compound, symmetry, case, experimental value, theory, result
PdBe12, I4/mmm, -, -, vdW-DF-cx, D(E) averaged from about 0.4 eV below to about 0.4 eV above EF 0.162 states/eV per atom
Rh2NiSe6, P-1, -, -, DFT (r2SCAN), D(E) averaged from about 0.4 eV below to about 0.4 eV above EF 0.396 states/eV per atom
ScMn4Al8, I4/mmm, "neutral Al-on-Mn antisite, 26-atom cell", -, hybrid DFT (HSE06), D(E) averaged from about 0.4 eV below to about 0.4 eV above EF 0.269 states/eV per atom
MgPd2As, Pnma, "neutral Mg-on-As antisite, 32-atom cell", -, MGGAC, D(E) averaged from about 0.4 eV below to about 0.4 eV above EF 0.333 states/eV per atom
AlZnCu2Te4, I-42m, "Cl_{Te} center, 1 in every 16 substituted", -, DFT (LDA), D(E) averaged from about 0.4 eV below to about 0.4 eV above EF 0.391 states/eV per atom
Al10Cu2Mo3W, Cmmm, "Mn_{Mo} center (next to 12 Al), 1 in every 6 substituted", -, DFT (r2SCAN), D(E) averaged from about 0.4 eV below to about 0.4 eV above EF 0.196 states/eV per atom; near-EF spin polarization -6.35 %; net spin magnetisation per cell 1.952 μB; maximum local spin moment 2.726 μB
Y8CP3S4, R-3m, -, -, DFT-PBEsol, D(E) averaged from about 0.4 eV below to about 0.4 eV above EF 0.264 states/eV per atom
Co2B, I4/mcm, -, "ordered moment = 0.764 μB (for Co, saturation magnetization)", DFT-PBEsol, D(E) averaged from about 0.4 eV below to about 0.4 eV above EF 1.058 states/eV per atom; near-EF spin polarization -47.57 %; maximum local spin moment 0.961 μB
PdRu3Zr2Si3, Amm2, -, -, DFT (r2SCAN), D(E) averaged from about 0.4 eV below to about 0.4 eV above EF 0.549 states/eV per atom
NiPt5Ge4, Amm2, "neutral V_{Pt} center (site 3 of 3), supercell of 30 atoms", -, DFT (r2SCAN), D(E) averaged from about 0.4 eV below to about 0.4 eV above EF 0.381 states/eV per atom
Ca2Au4Ga3Sn, P-4m2, "neutral Au vacancy (site 2 of 3), 30-atom cell", -, hybrid DFT (HSE06), D(E) averaged from about 0.4 eV below to about 0.4 eV above EF 0.349 states/eV per atom
Sn6Fe6Sc, P6/mmm, "Ga_{Sn} center (site 3 of 3), 1 in every 18 substituted", -, DFT (r2SCAN), D(E) averaged from about 0.4 eV below to about 0.4 eV above EF 0.473 states/eV per atom; near-EF spin polarization -18.02 %; net spin magnetisation per cell 42.92 μB; maximum local spin moment 2.690 μB
Mo2WNbSi8, I4/mmm, "neutral Si_{Mo} center, supercell of 24 atoms", -, DFT (r2SCAN), D(E) averaged from about 0.4 eV below to about 0.4 eV above EF 0.253 states/eV per atom
Zr4HfN4, I4/m, "Bi_{Hf} center, 1 in every 4 substituted", -, HSE12, D(E) averaged from about 0.4 eV below to about 0.4 eV above EF 0.284 states/eV per atom
YRhAl4Ge2, R-3m, -, -, DFT (r2SCAN), D(E) averaged from about 0.4 eV below to about 0.4 eV above EF 0.242 states/eV per atom
Al3TiSc12, P4/mmm, "Ta_{Sc} center (site 1 of 5), 1 in every 24 substituted", -, SG4, D(E) averaged from about 0.4 eV below to about 0.4 eV above EF 1.287 states/eV per atom